Compound	Symmetry	Case	experimental value	Theory	Mean atomic volume [Å^3/atom]
GaAl2PSb2	No. 44	-	-	PET-MAD-S 1.6 (machine-learned potential)	26
Cs2AlCl5	P4/mmm	-	-	r2SCAN meta-GGA	34
Ti2PdNi3Al2	No. 115	-	-	HSE06 hybrid DFT	13
SrIrAl4Si2	No. 123	-	-	DFT (PBEsol)	18
Cd2OSe	No. 62	-	-	PBE0-1/3	20
Cd2Mg3S3Se2	No. 44	-	-	PET-OMAD-S (machine-learned potential)	25
Ti3TaIn2	P4/mmm	at 2.5 GPa	-	MACE-MPA-0 (machine-learned potential)	18
thortveitite-type In2Ge2O7	No. 12	-	volume = 12.54 Å³/atom (diffraction)	HSE06 hybrid DFT	13